trigonal GaAl₂N₃ (space group #156), neutral N-site vacancy (site 4 of 6), 48-atom cell, from the pure elements | PET-OMat-S (machine-learned potential) | ΔEf 4.54 eV
monoclinic SnGe₂Si₂ (space group #8), neutral Si-on-Ge antisite (next to 3 Si and 1 Sn), 30-atom cell, from the pure elements | LDA (remark: doubtful: it includes the strain energy of another functional's geometry) | ΔEf 0.09 eV
orthorhombic LiAgPdH₂ (space group #63) | PET-MAD-S 1.6 (machine-learned potential) | polycrystalline shear wave velocity 1.757 km s⁻¹ | θD from elastic constants 266.2 K
epsilon-Ag3Sn (space group Pmmn), (100) surface, 4.8 Å film | r2SCAN+rVV10 (remark: doubtful: it includes the strain energy of another functional's geometry) | surface formation energy 0.92 J m-2
WSSe (space group P-3m1), sheet, 2 layers | PBE | theoretical minimum direct energy gap 1.758 eV [measured: WSSe (alloy, P63/mmc): optical gap 1.77 eV (1 layer, micro-photoluminescence peak)]
rutile SnO₂(001), 6.4 Å film | HSE06@PBE | theoretical minimum direct energy gap 2.429 eV [measured: bulk SnO2 (rutile, P42/mnm): band gap 3.7 eV (0 K)]
rhombohedral SnSb₂S₂Te₂ (space group #166), Ag dopant on a Sn site, 25% Ag | optB88-vdW | DOS near EF (about ±0.4 eV) 0.328 states/eV per atom
cubic Al₃In (space group #221) | SevenNet-0 (machine-learned potential) | enthalpy of formation 0.16 eV/atom
Ge2Sn3Si3 (space group R3m) | SCAN (remark: doubtful: it includes the strain energy of another functional's geometry) | enthalpy of formation 0.16 eV/atom
cubic AuGe₂(311) (space group #225), 7.5 Å film | PBEsol | DOS near EF (about ±0.2 eV) 0.341 states/eV per atom
hexagonal BN (space group #187) | PET-OMat-S (machine-learned potential) (remark: doubtful: it includes the strain energy of another functional's geometry) | enthalpy of formation -1.32 eV/atom [measured: BN (phase not stated): formation enthalpy -254.4 kJ/mol (298 K)]
demicheleite-(Cl) (BiSCl), neutral interstitial Bi, 24-atom cell, from the pure elements | PBE+D3(BJ) | ΔEf 2.27 eV
orthorhombic HfTiGe₂Si₂ (space group #22), W dopant on a Hf site, 25% W | PW91 | DOS near EF (about ±0.4 eV) 0.323 states/eV per atom
tetragonal KInS₂ (space group #122) | PBEsol | effective mass of electrons 0.31 mₑ
rhombohedral KYS₂(11-20) (space group #166), 4.1 Å film | PBE | mean nearest-neighbour distance 2.738 angstrom | slab thickness d between the centres of the outermost atoms 2.331 angstrom | smallest interatomic separation 2.583 angstrom
Co3Cu3Al2 (space group R-3m) | PBEsol | magnetic moment 0.38 μB per atom
rhombohedral MnBi₂Se₂Te₂ (space group #166), 2D slab, 2 layers | PBE+D3(BJ) | theoretical bandgap 0.70 eV
hexagonal SrFCl(11-20) (space group #194), 4.1 Å film | PBE+D3 | EA 1.38 eV
orthorhombic Ti₂SnGeO₈(010) (space group #71), 9.8 Å film | rigid-ion Morse (force field) | surface formation energy 1.75 J m-2
monoclinic InGa₃Al₂P₆ (space group #5) | PBEsol | static k value 12.2
corundum-type In₂O₃(0001) (space group #167), 4.9 Å film | MACE-MPA-0 (machine-learned potential) | surface formation energy 1.15 J m-2
monoclinic Ni₃Al₄ (space group #12) | MEAM (force field) (remark: doubtful: it relaxed to a cell whose proportions differ from the given one's by over 8%) | volume per atom 14.0 Å³/atom
trigonal GaAl₂PAs₂ (space group #156), neutral As-site vacancy (next to 1 Al and 3 Ga), 24-atom cell | r²SCAN (remark: doubtful) | net magnetic moment of the simulation cell (spin only) 0.333 μ_B | maximum spin magnetic moment on a single atom 0.048 μ_B
tetragonal NaInTe₂(101) (space group #140), 5.4 Å film | PBEsol+D3(BJ) | EA 2.85 eV